## Hf3NiGe2 [Pnma], (100) surface, 10.6 Å film
HSE06 results
remark: doubtful: it includes the strain energy of another functional's geometry
surface energy σ: 1.95 J/m^2

## vanadium palladium silver sulfide V2PdAgS4 [#164], neutral Pd(S) (next to 1 Ag and 3 V), 32-atom cell
HSE06 results
density of electronic states g(E) within roughly 0.4 eV on either side of the Fermi level: 0.241 states/eV per atom

## Sc2AsSb [R-3m]
PBEsol results
density of electronic states g(E) within roughly 0.4 eV on either side of the Fermi level: 0.230 states/eV per atom

## Cu-Pt-Ag compound Cu4PtAg4 [#139]
EAM (force field) results
B_0: 125 GPa

## titanium nickel silicide TiNiSi2 [#129]
vdW-DF results
density of electronic states g(E) within roughly 0.2 eV on either side of the Fermi level: 0.727 states/eV per atom

## V2Ta3CN4 [#187]
optB88-vdW results
density of electronic states g(E) within roughly 0.4 eV on either side of the Fermi level: 0.419 states/eV per atom

## Bi5SbSe3Te6, sheet
HISS+SOC results
remark: doubtful
electron affinity χ: 5.32 eV

## Ag2CuSn [P4/mmm]
rVV10 results
density of electronic states g(E) within roughly 0.4 eV on either side of the Fermi level: 0.313 states/eV per atom

## Fe3Al2Si [P63/mmc], (10-10) surface, 8.3 Å film
r²SCAN+rVV10 results
vacuum work function: 4.61 eV

## UO2F2 [R-3m], sheet, 2 layers
LDA+SOC results
ionisation energy: 8.88 eV

## La-Pt-Ga compound LaPt2Ga [#194], (10-10) slab, 15.2 Å film
PBEsol results
surface energy σ: 1.72 J/m^2

## Sc5FeZn4 [P4/mmm], (110) surface, 4.6 Å film
HSE06 results
density of electronic states g(E) within roughly 0.2 eV on either side of the Fermi level: 0.834 states/eV per atom

## TaAlB [Cmcm], (100) surface, 4.9 Å film
HSE06 results
remark: doubtful: it includes the strain energy of another functional's geometry
surface energy σ: 3.03 J/m^2

## InMg2SbN4 [#31], Au(Mg), 1 in 8
HSE06 results
calculated E_gap (HOMO-LUMO): 0.984 eV
net spin magnetisation per cell: 1 Bohr magnetons
largest single-site spin moment (m_max): 0.313 Bohr magnetons

## ZrTi3Au4 [P4mm], neutral Zr vacancy, 32-atom cell, from the pure elements
r²SCAN results
ΔE_f: 2.99 eV

## Sc2TeSe [#187], neutral C(i), 48-atom cell, from the pure elements
r²SCAN results
ΔE_f: 1.73 eV

## BiLa6Sb3Te2 [#2], neutral Va(Te), 36-atom cell
LDA results
density of electronic states g(E) within roughly 0.4 eV on either side of the Fermi level: 0.431 states/eV per atom

## IrCo [I41/amd]
PBEsol results
atomic volume: 12.1 Å³/atom

## SrCu2In5 [C2/m]
LDA results
density of electronic states g(E) within roughly 0.2 eV on either side of the Fermi level: 0.292 states/eV per atom

## Ge4Te3Se [#221]
LDA results
atomic volume: 24.7 Å³/atom

## Pd-Au-Al compound PdAuAl4 [#123], (1 0 1) slab, 13.7 Å film
optB88-vdW results
remark: doubtful: it includes the strain energy of another functional's geometry
surface energy σ: 1.25 J/m^2

## Cd7S6Se [#160], neutral Va(S) (site 4 of 6), 42-atom cell
AK13 results
calculated max. energy gap near E_F: 2.235 eV
calculated E_gap (HOMO-LUMO): 2.235 eV

## CrB-type ScSi(1 0 0) surface, 5.9 Å film
r²SCAN+D3(BJ)-ATM results
density of electronic states g(E) within roughly 0.2 eV on either side of the Fermi level: 1.069 states/eV per atom

## Ti-Pt-Au compound TiPtAu [#107]
PET-MAD-S 1.6 (machine-learned potential) results
B_0: 158 GPa

## B-type Lu2O3(1 0 0) surface, 11.2 Å film
HSE06 results
calculated energy gap: 4.71 eV
expt.: bulk Lu2O3 (Ia-3): band gap 5.5 eV (optical edge)

## Y-Sc-Cu compound YSc2Cu, thin (110)-oriented layer, about 8 Å thick (on the ordered crystal's own axes), with Li for the outermost Sc
r²SCAN results
vacuum work function: 3.03 eV

## TiSi [Cmmm], (010) surface, 12.4 Å film
r²SCAN+rVV10 results
vacuum work function: 3.62 eV

## SnSi6 [C2/m], neutral Sn vacancy, 42-atom cell
PBEsol results
remark: doubtful: the moment doesn't fit the electron count, so bands are partly filled on this k-mesh
calculated E_gap (HOMO-LUMO): 0.000 eV

## barium zinc selenide BaZnSe2 [#62]
PBEsol results
formation energy per atom: -1.33 eV atom⁻¹

## Pt-Ni-Sn compound Pt4Ni3Sn [#139]
r²SCAN results
remark: doubtful
formation energy per atom: -0.22 eV atom⁻¹

## magnesium niobium oxide Mg4Nb2O9 [#165]
MACE-MPA-0 (machine-learned potential) results
formation energy per atom: -2.85 eV atom⁻¹
expt.: formation enthalpy -4424 kJ/mol (powder, DSC heat of reaction of MgO with Nb2O5)

## potassium zinc antimonide K4ZnSb2 [#166]
MACE-MPA-0 (machine-learned potential) results
formation energy per atom: -0.42 eV atom⁻¹